Computed values

PBE run on AlB2-type VB₂ (remark: without LO-TO splitting) finished: top zone-centre optical mode = 914 1/cm
PBEsol run on CaRbSb (P4/nmm, No. 129) (remark: without LO-TO splitting) finished: top zone-centre optical mode = 197 1/cm
PBE run on tetragonal PdO (remark: without LO-TO splitting) finished: top zone-centre optical mode = 561 1/cm [experimental value: highest zone-centre phonon 651 cm⁻¹ (single crystal, polarized Raman scattering)]
PBEsol run on Zn₄SeTe₃ (P4̄m2, No. 115) (remark: without LO-TO splitting) finished: top zone-centre optical mode = 209 1/cm
PBEsol run on BN (F-43m), +2% biaxial strain in the (110) plane (remark: without LO-TO splitting) finished: top zone-centre optical mode = 1038 1/cm [experimental value: unstrained BN (zinc blende, F-43m): highest zone-centre phonon 1055 cm⁻¹ (UV Raman)]
PBEsol run on hcp Re (P63/mmc) (remark: without LO-TO splitting) finished: top zone-centre optical mode = 115 1/cm
PBEsol run on antifluorite Na₂Se (Fm3̄m, No. 225), (111)-plane biaxial strain: -0.5% (remark: without LO-TO splitting) finished: top zone-centre optical mode = 178 1/cm
MACE-MPA-0 (machine-learned potential) run on Mo₃TaN₄ (P6̄m2, No. 187) (remark: without LO-TO splitting) finished: top zone-centre optical mode = 595 1/cm
PBEsol run on half-Heusler PtYSb, pressure: 2 GPa (remark: without LO-TO splitting) finished: top zone-centre optical mode = 192 1/cm
MACE-MPA-0+D3(BJ) (machine-learned potential) run on zincblende BeSe (remark: without LO-TO splitting) finished: top zone-centre optical mode = 478 1/cm [experimental value: BeSe (F-43m): highest zone-centre phonon 501 cm⁻¹ (film, Raman scattering)]
PBEsol run on NbHfC₂ (P4/mmm, No. 123) (remark: without LO-TO splitting) finished: top zone-centre optical mode = 633 1/cm
PET-OMAD-S (machine-learned potential) run on Ga₂S₃ (R3̄c, No. 167) (remark: without LO-TO splitting) finished: top zone-centre optical mode = 360 1/cm [experimental value: Ga2S3 (Cc): highest zone-centre phonon 407 cm⁻¹ (powder, Raman scattering)]
PET-OMat-S (machine-learned potential) run on TiRhRuTa (P4mm, No. 99) (remark: without LO-TO splitting) finished: top zone-centre optical mode = 277 1/cm
MEAM (force field) run on L12 Cu₃Pd, +1.6% biaxial strain parallel to (001), zero out-of-plane strain (remark: without LO-TO splitting) finished: top zone-centre optical mode = 195 1/cm
LDA run on nickeline (NiAs) (P63/mmc) (remark: without LO-TO splitting) finished: top zone-centre optical mode = 305 1/cm
PBEsol run on Heusler ScPd2Al (Fm-3m) (remark: without LO-TO splitting) finished: top zone-centre optical mode = 271 1/cm
PBEsol run on InCuPd₂ (P3m1, No. 156) (remark: without LO-TO splitting) finished: top zone-centre optical mode = 235 1/cm
r2SCAN run on Pt₂AgTi (P6̄m2, No. 187) (remark: without LO-TO splitting) finished: top zone-centre optical mode = 301 1/cm
PBEsol run on Mo₃Nb (P4/mmm, No. 123) (remark: without LO-TO splitting) finished: top zone-centre optical mode = 272 1/cm
WC run on Li2O (Fm-3m), +1.5% shear strain between [001] and [110] (remark: without LO-TO splitting) finished: top zone-centre optical mode = 543 1/cm [experimental value: unstrained Li2O (antifluorite, Fm-3m): highest zone-centre phonon 520 cm⁻¹ (powder, Raman spectroscopy)]
PBEsol run on HfO₂ (I4₁/amd, No. 141), keeping the TiO₂ lattice (remark: without LO-TO splitting) finished: top zone-centre optical mode = 890 1/cm [experimental value: unstrained HfO2 (monoclinic, P21/c): highest zone-centre phonon 774 cm⁻¹ (highest Raman-active mode, Raman spectroscopy)]
PET-OMAD-S (machine-learned potential) run on Zn₂SrAs₂ (P3̄m1, No. 164) (remark: without LO-TO splitting) finished: top zone-centre optical mode = 196 1/cm
PET-OMat-S (machine-learned potential) run on breithauptite (NiSb) (P63/mmc), at 20 GPa (remark: without LO-TO splitting) finished: top zone-centre optical mode = 341 1/cm
r2SCAN run on beta-Sn, pressure: 1.5 GPa (remark: without LO-TO splitting) finished: top zone-centre optical mode = 134 1/cm [experimental value: Sn (β-Sn, I41/amd): highest zone-centre phonon 126.6 cm⁻¹ (Γ5 mode, zero-pressure value of fit to pressure data, Raman spectroscopy)]
PBEsol run on rutile SnO₂, relaxed from the Pnnm structure (remark: without LO-TO splitting) finished: top zone-centre optical mode = 733 1/cm [experimental value: highest zone-centre phonon 782 cm⁻¹ (rutile, single crystal, B2g, Raman active)]
PBEsol run on AlNaSi (P4/nmm, No. 129), pressure: 2 GPa (remark: without LO-TO splitting) finished: top zone-centre optical mode = 413 1/cm
PET-OMAD-S (machine-learned potential) run on MgZnTe2 (P-4m2) (remark: without LO-TO splitting) finished: top zone-centre optical mode = 270 1/cm
PET-OMAD-S (machine-learned potential) run on CaC2-type BaO₂ (remark: without LO-TO splitting) finished: top zone-centre optical mode = 885 1/cm [experimental value: highest zone-centre phonon 843 cm⁻¹ (powder, Raman)]
PET-OMat-S (machine-learned potential) run on VHf₂CN₂ (P3m1, No. 156) (remark: without LO-TO splitting) finished: top zone-centre optical mode = 640 1/cm
PBEsol run on hcp Ag (P63/mmc) (remark: without LO-TO splitting) finished: top zone-centre optical mode = 174 1/cm
PET-OMAD-S (machine-learned potential) run on hcp Sc (remark: without LO-TO splitting) finished: top zone-centre optical mode = 190 1/cm [experimental value: highest zone-centre phonon 230.5 cm⁻¹ (inelastic neutron scattering)]
PET-OMAD-S (machine-learned potential) run on cubic TiH₂ (remark: without LO-TO splitting) finished: top zone-centre optical mode = 1328 1/cm